1. CuAgZnSiS4 (space group Pc): HSE12s (remark: doubtful: it includes the strain energy of another functional's geometry) formation energy referenced to the Pmn21 phases of Cu2ZnSiS4 and Ag2ZnSiS4 7.249 meV atom⁻¹
2. ZrCo4Ge6 (space group I-42m), (001) surface, 8.5 Å film: N12 work function 4.56 eV
3. WO3 (space group P63/mcm), V_W (q = 0), 24 atoms/cell: PBEsol (remark: doubtful: the moment doesn't fit the electron count, so bands are partly filled on this k-mesh) net spin magnetic moment per cell 3.761 μB, largest local spin magnetic moment μ_spin 0.619 μB
4. HgZn2SSe2 (space group P1): PBEsol (remark: doubtful: it relaxed to a cell whose proportions differ from the given one's by over 8%) theoretical band gap 0.41 eV
5. ordered In0.25Al0.75Sb (space group Cm), (010)-oriented surface, film 8.9 angstroms in thickness: PBEsol γ_surf 0.56 J/m2
6. ordered PbSe0.5Te0.5 (space group Pmm2), Bi_Se, 1 in every 8 substituted: HSE06 theoretical widest band gap in the vicinity of the Fermi level 0.548 eV, theoretical energy gap between occupied and unoccupied states 0.000 eV; vs experiment: undoped PbSe0.5Te0.5 (alloy, Fm-3m): band gap = 0.3 eV (300 K, optical gap)
7. AuO (space group P21/c), (110)-oriented surface, film 10.9 angstroms in thickness: HISS theoretical band gap 0.73 eV
8. TiPd2Zn (space group I4/mmm), Nb_Ti, 1 in every 8 substituted: r2SCAN (remark: doubtful: the average over energy may be far from the value at the Fermi level itself, and can even change the other way) average DOS within approximately ±0.4 eV of the Fermi level 0.703 states/eV per atom
9. LaY4Se5 (space group R-3m): r2SCAN unit-cell edge length a 4.101 Å, c 51.00 Å
10. ZrCuSiAs-type LaZnAsO (space group P4/nmm): HSE06 theoretical widest band gap in the vicinity of the Fermi level 1.353 eV, theoretical energy gap between occupied and unoccupied states 1.353 eV; vs experiment: band gap = 1.5 eV (tetragonal ZrCuSiAs-type, quoted from earlier work)
11. ordered Cs0.5K0.5ClF (space group I4mm), V_Cl (q = 0) (5-fold site), 30 atoms/cell: HSE06 theoretical energy gap between occupied and unoccupied states 3.047 eV, net spin magnetic moment per cell 1 μB, largest local spin magnetic moment μ_spin 0.528 μB
12. RbK2PtO4 (space group I-4m2), (100)-oriented surface, film 15.8 angstroms in thickness: HSE06 (remark: doubtful: it includes the strain energy of another functional's geometry) γ_surf 0.43 J/m2
13. La4BiAsSe2 (space group P2/m): HSE03 average DOS within approximately ±0.4 eV of the Fermi level 0.377 states/eV per atom
14. PtCu6 (space group R-3m), Ag_Pt, 1 in every 4 substituted: PBEsol substitution energy E_sub 0.83 eV
15. pyrochlore KNbO3, Cs_K, 1 in every 8 substituted: HSE06 theoretical widest band gap in the vicinity of the Fermi level 4.610 eV, theoretical energy gap between occupied and unoccupied states 4.610 eV
16. Zr3TaC2N2 (space group R-3m), (11-20)-oriented surface, film 8.0 angstroms in thickness: PBEsol γ_surf 3.25 J/m2